In the lab, Cd0.6Zn0.4O (alloy, Fm-3m) shows an optical gap of 3.0 eV (film, Transmission and reflection). When Cd3Zn2O5 (space group R-3m) (on the lattice of Mg3Zn2O5) is calculated with LDA, the computed band gap is 0.52 eV.
We ran r2SCAN on TiTaSiGe (space group Pmmm, orthorhombic) (under biaxial strain of +1% in the (001) plane) and found that its computed band gap is 0.00 eV.
As measured, unstrained SiO2 (α-quartz, P3121) has a band gap of 8.9 eV. We ran HSE06@PBE on α-quartz SiO2 (space group P3221) (+2% biaxial strain in the (0001) plane) and found that its computed band gap is 7.56 eV.
We ran r2SCAN+rVV10 on Ru₃NiSi₄ (space group Pm, monoclinic) and found that its computed band gap is 0.00 eV.
Experiment gives Pb0.5Sr0.5TiO3 (alloy) an optical gap of 3.55 eV (film). We ran HSE03 on SrPbTi₂O₆ (space group P4/mmm, tetragonal) and found that its computed band gap is 3.02 eV.
Measurements on unstrained Nb6C5 (phase not stated) find a band gap of 0 eV (a metal, no gap). We ran PBE on Nb₆C₅ (space group C2/m, monoclinic) (lattice fixed to that of Mo₆C₅) and found that its computed band gap is 0.00 eV.
When ordered AgCl₀.₅Br₀.₅ (space group R3̄m, rhombohedral) is calculated with PBE+D3(BJ), the computed band gap is 0.67 eV.
When a 2D form of ordered In₀.₇₅Ga₀.₂₅S is calculated with MS2, the computed band gap is 2.23 eV.
We ran PBEsol on NiZn3 (space group Pm-3m) and found that its computed band gap is 0.00 eV.
We ran GW (G₀W₀@PBE) on ordered Sn₀.₅Ge₀.₅S₂ (space group P3̄m1, trigonal) and found that its computed band gap is 1.28 eV.
In experiments on ZrSe3 (P21/m), the optical gap is 1.2 eV (ZrSe3 type, optical absorption). We ran rev-vdW-DF2 on zirconium triselenide (ZrSe₃) (space group P2₁/m, monoclinic) (remark: doubtful: the gap is so narrow that the bands may be crossed or inverted) and found that its computed band gap is 0.04 eV.
When Pt₆GeSi₂ (space group P6̄2m, hexagonal) (-3% uniaxial strain parallel to [112̄0]) is calculated with PBEsol, the computed band gap is 0.00 eV.